DFT results

1. CoNi (Pm-3m, cubic): LDA average DOS within approximately ±0.2 eV of the Fermi level 1.849 states/eV per atom, mean Fermi speed 2.079 10⁵ m/s, degree of spin polarisation around EF -79.13 %, maximum spin magnetic moment on a single atom 1.600 Bohr magnetons; vs experiment: CoNi (alloy, Fm-3m): ordered moment = 1.8 μB (for Co, neutron diffuse scattering)
2. Li2GeWO6 (P4/m, tetragonal): PBE (remark: doubtful) hole eff. mass (directional harmonic avg.) 2.247 m₀
3. WB2 (P6/mmm, hexagonal), at the lattice parameters of MgB2: PBEsol average DOS within approximately ±0.2 eV of the Fermi level 0.526 states/eV per atom
4. Mg3Cd (Pm-3m), +0.8% uniaxial strain along [001]: PBEsol average DOS within approximately ±0.2 eV of the Fermi level 0.408 states/eV per atom, mean Fermi speed 10.34 10⁵ m/s, strain energy Es 0.283 meV/atom, uniaxial normal stress (compression negative) 0.392 GPa
5. wurtzite GeC (P63mc, hexagonal), starting from the wurtzite structure: PBE+D3(BJ) calculated density 5.881 g cm⁻³, average distance from each atom to its closest neighbor 1.977 Å, a-axis lattice constant 3.225 Å, c 5.307 Å, shortest interatomic distance involving Ge 1.977 Å
6. ZrPtS4 (P2/m, monoclinic), biaxially strained by -1.6% in the (100) plane: PBE+D3(BJ)-ATM cell volume per atom 19.6 Å3/atom
7. RuCoSi4 (R-3m), at 16 GPa: PBE cell volume per atom 13.0 Å3/atom
8. WS2 (P63/mmc), -1.2% biaxial strain in the (0001) plane: PBE0@PBE computed VBM–CBM gap 2.02 eV; vs experiment: unstrained WS2 (layer-type, P63/mmc): band gap = 1.35 eV
9. RbTlBi2O4 (C2, monoclinic), -1% axial strain in the [100] direction: PBE strain energy Es 0.191 meV/atom, uniaxial normal stress (compression negative) -0.256 GPa
10. LiCH3Se3 (Pna21, orthorhombic): r2SCAN+D3(BJ) formation energy per atom -0.07 eV/atom
11. C (Fd-3m, cubic), under an applied pressure of 12 GPa: LDA computed VBM–CBM gap 4.24 eV; vs experiment: C (diamond, Fd-3m) at ambient pressure: band gap = 5.48 eV (CVD)
12. Cu3Au-type Ni3Mn: PBE magnetization M 1.28 μB per atom; vs experiment: saturation moment per atom = 1.1 μB (Cu3Au type, 0 K, ordered state)
13. ZrTaC2 (R3m, rhombohedral): PBE average DOS within approximately ±0.2 eV of the Fermi level 0.384 states/eV per atom, mean Fermi speed 4.725 10⁵ m/s
14. MgAl2HfO6 (R32, rhombohedral): r²SCAN electron band mass 0.55 m₀
15. SnTiO3 (Amm2), at 10 GPa: PBEsol relative volume variation -6.949 %
16. InAl5P6 (P3m1, trigonal): r²SCAN electron band mass 0.34 m₀
17. Co4Ni3Cu (Pmmm, orthorhombic): EAM (force field) cell volume per atom 11.1 Å3/atom
18. Co2Pt2PbGe (P-6m2, hexagonal): r²SCAN (remark: doubtful) cell volume per atom 16.0 Å3/atom
19. ordered W0.5Mo0.5N (Pmm2, orthorhombic), +3% biaxial strain parallel to (001), zero out-of-plane strain: PET-OMAD-S (machine-learned potential) (remark: without LO-TO splitting) highest Γ-point phonon frequency 523 cm-1
20. NiNbS4 (P-6m2, hexagonal): vdW-DF-cx cell volume per atom 17.7 Å3/atom
21. SrCo2ZrO6 (P4/mmm, tetragonal), under an applied pressure of 12 GPa: optB88-vdW cell volume per atom 9.8 Å3/atom
22. Ti2GeO2, sheet, on the lattice of Ta2GeO2: AM05 work function φ 5.31 eV
23. In2GaAs3 (P3m1, trigonal): PBE (remark: doubtful) G_Hill 24.53 GPa, isotropic Young's modulus in the Voigt–Reuss–Hill (VRH) scheme 63.46 GPa, second-order elastic constant C11 84.56 GPa, second-order elastic constant C12 40.52 GPa, second-order elastic constant C13 26.89 GPa, second-order elastic constant C33 103.6 GPa
24. MnZrO3 (R-3, rhombohedral), at the lattice parameters of MnTiO3: PBEsol average distance from each atom to its closest neighbor 1.975 Å, mean bond length between the Zr site and its 6 nearest neighbours 2.054 Å
25. GeC3Si6 (Cm, monoclinic), biaxially strained by +1% in the (001) plane: PET-OMat-S (machine-learned potential) strain energy Es 2.081 meV/atom, average in-plane stress (tensile positive) 2.278 GPa
26. HfZrCN (P2/m, monoclinic): optB86b-vdW cell volume per atom 12.2 Å3/atom
27. ordered Mg0.5Zn0.5 (P63/mmc, hexagonal): PBEsol average DOS within approximately ±0.4 eV of the Fermi level 0.320 states/eV per atom
28. TiVMoSi6 (P2, monoclinic): r²SCAN average DOS within approximately ±0.2 eV of the Fermi level 0.360 states/eV per atom
29. NiO (P42/mmc, tetragonal), +2% axial strain in the [100] direction: r²SCAN cell volume per atom 9.8 Å3/atom; vs experiment: unstrained NiO (Fm-3m): volume = 9.11 Å³/atom (diffraction)
30. SiIn (I-4m2, tetragonal): PBEsol average DOS within approximately ±0.2 eV of the Fermi level 0.477 states/eV per atom, mean Fermi speed 10.39 10⁵ m/s
31. TiMoSe3Te (P3m1, trigonal), at the lattice parameters of WMoSe3Te: PBEsol average DOS within approximately ±0.2 eV of the Fermi level 0.335 states/eV per atom
32. EuNaInHg (P4/nmm, tetragonal): PET-OMat-S (machine-learned potential) second-order elastic constant C44 17.60 GPa, νH 0.288, polycrystalline longitudinal sound velocity 2.387 km s⁻¹, transverse elastic wave velocity in the polycrystal 1.301 km s⁻¹, Debye temperature from elastic constants 142.0 K